Simulation summary

- Hf3Ru3As2P in P3, Sb substituting for As (Sb_As) (next to 3 Hf and 6 Ru), 1/6 substitution: GGA-PBE electronic density of states near the Fermi level (within about 0.4 eV) 0.481 states/eV per atom
- (001) rocksalt barium oxide surface, 5.5-Å-thick slab: r²SCAN electron affinity 0.81 eV; vs expt.: BaO (Fm-3m): electron affinity = 1 eV (single crystal, approximate value, optical)
- (110) 3C-silicon carbide surface in F-43m, H-capped slab of thickness 15.5 Å: HSE06@PBE computed energy gap 2.61 eV; vs expt.: bulk SiC (3C, F-43m): band gap = 2.3 eV (indirect)
- (10-10) FeBC surface in P63mc, 7.1-Å-thick slab: GGA-PBE (remark: doubtful: the cells may differ in a second way, such as a distortion that only some of them made, so their differences needn't come from the stated change) work function φ 4.17 eV
- rhombohedral tungsten disulfide, two-dimensional structure, 3 ML: HSE06@PBE computed energy gap 1.63 eV; vs expt.: WS2 (R3m): optical gap = 2.02 eV (film, 1 layer, photoluminescence band centre)
- GeSnO4 in Pmn21, neutral vacant O site (Va_O) (next to 3 Ge), 24-site supercell, all Δμ = 0 relative to the elemental phases: MACE-MPA-0+D3(BJ) (machine-learned potential) E_form 4.56 eV
- (100) titanium orthosilicate surface in Cmmm, 6.3-Å-thick slab: rigid-ion Morse (force field) surface formation energy 1.76 J m⁻²
- Ga2NAs in P3m1: PET-MAD-S 1.6 (machine-learned potential) volume per atom 16.7 Å³/atom
- ZrTiSn2S8, two-dimensional structure: HSE (remark: doubtful: it includes the strain energy of another functional's geometry) mixing enthalpy ΔH_mix with respect to ZrSnS4 and TiSnS4 in the same 2D structure 3.871 meV per atom
- (0001) alpha-quartz silica surface, 5.5-Å-thick slab: HSE06+D3(BJ) electron affinity 4.22 eV; vs expt.: SiO2 (amorphous): electron affinity = 0.9 eV (298 K)
- Sr2HfZrO6 in I4/m, N substituting for O (N_O) (2-fold site), 1/18 substitution: GGA-PBE substitution energy E_sub 5.55 eV
- (0001) β-silicon nitride surface, 4.4-Å-thick slab: DFT-LDA ionization potential (IP) 6.08 eV